Calculated properties

DFT (PBE) gives HfNbV2O8 (space group P2) (spins ferromagnetic) a volume of 12.5 Å³/atom.

PET-MAD-S 1.6+D3(BJ) (machine-learned potential) gives 6H-SiC (space group P6$_{3}$mc, No. 186) (P63mc before relaxation) a volume of 10.2 Å³/atom. Experimentally, SiC (P63mc) has a volume of 10.36 Å³/atom (6-layer polytype, diffraction).

MACE-MPA-0 (machine-learned potential) gives Ga2Al2SbAs3 (space group Cm) (+1.5% biaxial strain in the (010) plane) a volume of 25.4 Å³/atom.

PBE+D3(BJ) gives Sn$_{2}$TiSe$_{6}$ (space group R-3, No. 148) a volume of 23.9 Å³/atom.

PET-MAD-S 1.6+D3(BJ) (machine-learned potential) predicts that Ba$_{3}$B$_{2}$N$_{4}$ (space group P2$_{1}$2$_{1}$2$_{1}$, No. 19) (+0.8% isotropic strain within the (001) plane) has a volume of 19.2 Å³/atom. Experimentally, unstrained Ba3B2N4 (P212121) has a volume of 19.25 Å³/atom (diffraction).

DFT-LDA gives PtNiPd$_{2}$Ge$_{4}$ (space group Pm, No. 6) (-0.8% isotropic strain within the (001) plane) a volume of 15.0 Å³/atom.

RPBE+SOC gives rock-salt TiN (space group Fm-3m) a volume of 9.8 Å³/atom. Measurements on TiN (Fm-3m) find a volume of 9.51 Å³/atom (diffraction).

SevenNet-0 (machine-learned potential) gives CSi$_{3}$ (space group R-3m, No. 166) a volume of 14.3 Å³/atom.

PBE+D3(BJ) predicts that TiHfF$_{8}$ (space group P2, No. 3) has a volume of 14.7 Å³/atom.

rev-vdW-DF2 gives HfZr2TiSe8 (space group P2/m) (-0.5% biaxial strain in the (100) plane) a volume of 24.0 Å³/atom.

DFT (PBE) predicts that Nb$_{2}$TaCN$_{2}$ (space group C2/m, No. 12) (pressure: 12 GPa) has a volume of 10.6 Å³/atom.

LAK gives Zr2GeSiO8 (space group C2/m) a volume of 10.9 Å³/atom.

EAM (force field) gives CuNi$_{3}$Co$_{4}$ (space group Pmmm, No. 47) (pressure: 4 GPa) a volume of 10.9 Å³/atom.

MACE-MPA-0 (machine-learned potential) predicts that NaLiAu2 (space group P4/mmm) (at 2 GPa) (remark: doubtful: it relaxed to a cell whose proportions differ from the given one's by over 8%) has a volume of 17.5 Å³/atom.

non-SCC DFTB (tight binding) predicts that high tridymite (SiO$_{2}$) (under uniaxial strain of +2.4% in the [11-20] direction) has a volume of 16.3 Å³/atom. In experiments on unstrained SiO2 (P63/mmc), the volume is 15.23 Å³/atom (diffraction).

MACE-MPA-0 (machine-learned potential) gives BiCo$_{2}$CuO$_{4}$ (space group C2/m, No. 12) (pressure: 20 GPa) a volume of 10.6 Å³/atom.